Crystal & Space group & System & Functional & Remark & Result & measured \\
\hline
rhombohedral Bi$_2$Se$_3$ & R-3m & - & B3LYP & it relaxed far from the starting structure & lattice constant a 4.238 Å; lattice constant c 43.194 Å & a = 4.14 Å \\
Mn5Si3-type Zr5Si3 & P63/mcm & - & HSE06 & - & Debye temperature 495 K & Debye temperature = 434 K (calorimetric, low-temperature specific heat) \\
Mg2Pb & Fm-3m & on the r2SCAN structure & evGW0 & - & computed band gap 0.45 eV & - \\
szomolnokite (FeSO$_4$·H$_2$O) & C2/c & - & AM05 & - & computed band gap 0.10 eV & - \\
Tl4CdI6 & P4/mnc & - & BEEF-vdW & - & energy of formation -0.70 eV/atom & - \\
Cs$_2$Sb & Pnma & - & r2SCAN+rVV10 & - & volume 47.2 Å³/atom & volume = 46.27 Å³/atom (diffraction) \\
BiMn$_2$O$_5$ & Pbam & - & rVV10 & - & volume 11.9 Å³/atom & volume = 11.59 Å³/atom (diffraction) \\
zincblende GaSb & F-43m & geometry: r2SCAN-rVV10 & r2SCAN0 & - & computed least direct gap 1.64 eV & band gap = 0.8 eV (80 K, optical absorption edge) \\
pyrite FeS$_2$ & Pa-3 & - & BEEF-vdW & - & bulk modulus 141 GPa & bulk modulus = 147.4 GPa (pyrite) \\
Heusler Ni$_2$HfSn & - & - & LDA & - & longitudinal speed of sound 4.68 km/s; transverse speed of sound 2.17 km/s; Debye temperature 294 K & Debye temperature = 280 K (Heusler) \\
hexagonal Na$_3$Sb & - & - & rev-vdW-DF2 & - & lattice constant a 5.332 Å; lattice constant c 9.475 Å & a = 5.36, c = 9.5 Å (α, hexagonal) \\
hübnerite (MnWO4) & - & - & revTPSS & - & energy of formation -1.94 eV/atom & formation enthalpy = -1305 kJ/mol (monoclinic, 298 K) \\
huntite-type GdFe$_3$(BO$_3$)$_4$ & - & - & PBE+D3 & D3 may have made this false & bulk modulus 161 GPa & - \\
chalcopyrite CdGeAs$_2$ & I-42d & - & revPBE+D3 & - & elastic constant C33 76.1 GPa; elastic constant C44 37.8 GPa; elastic constant C66 35.5 GPa & C33 = 83.4 GPa (chalcopyrite, single crystal, 290 K, ultrasonic wave velocity), C44 = 43.2 GPa (single crystal), C66 = 40.8 GPa (tetragonal, single crystal, 298 K) \\
Ce$_3$Pd$_3$Bi$_4$ & I-43d & - & PBE+D3 & - & net moment 0.00 μB/atom & - \\
KAg$_2$SbS$_4$ & I-42m & - & HSE06 & - & volume 26.2 Å³/atom & volume = 25.01 Å³/atom (diffraction) \\